When AuV in P2₁/m is calculated with HSE06 (remark: doubtful: it includes the strain energy of another functional's geometry), the energy of formation is 0.00 eV/atom. When the point defect Va_S (q = 0) (site 1 of 4) in TaMo₂VS₈ in P-6m2 (36-atom host supercell) is calculated with HSE06+D3(BJ), the density of states within about 0.4 eV of the Fermi level is 0.128 states/eV per atom, the spin polarisation near the Fermi level is -25.04 %, the net spin moment of the cell is 5.661 μB and the largest spin moment on one atom is 1.174 μB. We ran HSE03 on BaCaCoN2 in C2/m and found that its largest spin moment on one atom is 1.597 μB. We ran PBEsol+DMFT on the point defect O_B in Ru₃TbB₂ in P6/mmm (16.7% O substitution) and found that its largest lasting moment of a d shell in the paramagnet is 0.096 μB and its largest instantaneous moment of a d shell is 1.514 μB. When Nb₃TiC₃ in R3m is calculated with rev-vdW-DF2, the density of states within about 0.2 eV of the Fermi level is 0.524 states/eV per atom. When the (001) face of CoHfSi in Pnma (10.5 Å thick film) is calculated with HISS, the density of states within about 0.2 eV of the Fermi level is 0.509 states/eV per atom. When ordered Y₂Mg₃Si₀.₅Ge₁.₅ in P1 is calculated with r2SCAN, the energy of formation is -0.54 eV/atom. We ran N12 on Hf₆O in R-3 and found that its density of states within about 0.4 eV of the Fermi level is 0.614 states/eV per atom. We ran HSE06 on a (110) film of Pd₃NbZr₄ (approx. thickness 7 Å, Pt instead of the outermost Pd) and found that its density of states within about 0.2 eV of the Fermi level is 1.043 states/eV per atom. When AlGaNAs in Pmn2₁ is calculated with HSE06, the density of states within about 0.2 eV of the Fermi level is 0.020 states/eV per atom. When the point defect Snᵢ (q = 0) in SnNiAuIn in P3m1 (relative to the pure elements, supercell of 36 atoms) is calculated with PBEsol, the defect formation energy is 0.97 eV. When the point defect Te_In in WZ indium(III) phosphide (1 of 24 replaced) is calculated with GW (G0W0 from r²SCAN), the computed widest gap near the Fermi level is 0.681 eV and the computed gap between filled and empty levels is 0.681 eV. As measured, InP (P63mc) has a band gap of 1.42 eV (nanostructure, 300 K, photoluminescence). We ran HSE06 on the point defect K_Ba in MnYBaS₄ in P2₁/m (1 of 4 replaced) and found that its density of states within about 0.4 eV of the Fermi level is 0.144 states/eV per atom, its spin polarisation near the Fermi level is 99.09 %, its net spin moment of the cell is 15 μB and its largest spin moment on one atom is 3.591 μB. We ran HSE06 on Al₄ZnIr₅ in P4/mmm and found that its density of states within about 0.2 eV of the Fermi level is 0.097 states/eV per atom. When the point defect Se_Pd (q = 0) in Cu₂PdSe₄ in Imma (28-atom host supercell) is calculated with HSEsol, the density of states within about 0.4 eV of the Fermi level is 0.471 states/eV per atom. We ran HSE06+D3 on a sheet of Mg₂SeI₂ in P-3m1 (3-layer slab) and found that its mean distance to the nearest neighbour is 2.816 Å, its height between the outermost atoms is 27.11 Å and its mean spacing of the layers is 10.31 Å. We ran PBEsol on SmCsS₂ in P6₃/mmc and found that its density of states within about 0.4 eV of the Fermi level is 1.830 states/eV per atom, its spin polarisation near the Fermi level is 99.81 % and its largest spin moment on one atom is 5.237 μB. We ran TM on a sheet of germanium(II) oxide (GeO) in Pca2₁ (2-layer slab) and found that its ionization energy is 5.37 eV. When the point defect Auᵢ (q = 0) in Au₈Pd₃ in C2/m (33-atom host supercell) is calculated with r2SCAN, the largest shift of a host atom is 1.740 Å. When Au4Sn3 in I-43d is calculated with PBEsol+D3(BJ), the density of states within about 0.4 eV of the Fermi level is 0.364 states/eV per atom. We ran SOGGA on the (100) face of Ga₃CuNd in I4mm (4.2 Å thick film) (remark: doubtful: it includes the strain energy of another functional's geometry) and found that its surface energy is 1.34 J/m2. When KNaRu2O6 in C2/c is calculated with MACE-MPA-0 (machine-learned potential) (remark: not the ground state; doubtful: it relaxed to a cell whose proportions differ from the given one's by over 8%; without LO-TO splitting), the top optical phonon is 798 cm-1. We ran PBEsol on the (11-20) face of ZnLaAsN in P6₃mc (8.0 Å thick film) and found that its surface energy is 0.79 J/m2. We ran r2SCAN on the point defect v_O (q = 0) (next to 2 Hf) in Hf₂SnSrO₆ in R3 (relative to the pure elements, supercell of 30 atoms) and found that its defect formation energy is 6.65 eV. When CuMg₃O₄ in Pm-3m is calculated with r2SCAN, the density is 4.518 g/cm³, the mean distance to the nearest neighbour is 2.096 Å, the lattice constant a is 4.192 Å, the mean distance from Mg to its 6 nearest neighbours is 2.096 Å and the mean distance from Cu to its 6 nearest neighbours is 2.096 Å. When ErRb₃P₂O₈ in P-3m1 is calculated with r2SCAN, the largest spin moment on one atom is 2.922 μB. When the (001) surface of CoNi2Al2 in I4/mmm (7.2 Å film) is calculated with mBEEF, the work function is 4.64 eV. When a (11-20) film of HgZn2S3 (about 8 Å thick (on the ordered crystal's own axes)) is calculated with PBEsol+D3(BJ), the electron affinity is 4.29 eV. When a sheet of SnPdSe₃ is calculated with TM (remark: doubtful: the average over energy may be far from the value at the Fermi level itself, and can even change the other way), the density of states within about 0.4 eV of the Fermi level is 0.447 states/eV per atom. We ran r²SCAN+rVV10 on MnPbAgLiCl₆ in R3 and found that its hole mass (harmonic mean over directions) is 1.036 m_e, its largest spin moment on one atom is 4.552 μB and its energy of mixing from Ag2PbMnCl6 and Li2PbMnCl6 in the R-3 structure is 2.688 meV/atom. When the (100) face of GaNi₂AgF₈ in Cmmm (10.0 Å thick film) is calculated with r²SCAN+rVV10, the largest spin moment on one atom is 1.766 μB. When In₇Pd₂Ca in I4/mmm is calculated with r2SCAN, the lattice constant a is 4.635 Å and the lattice constant c is 21.58 Å.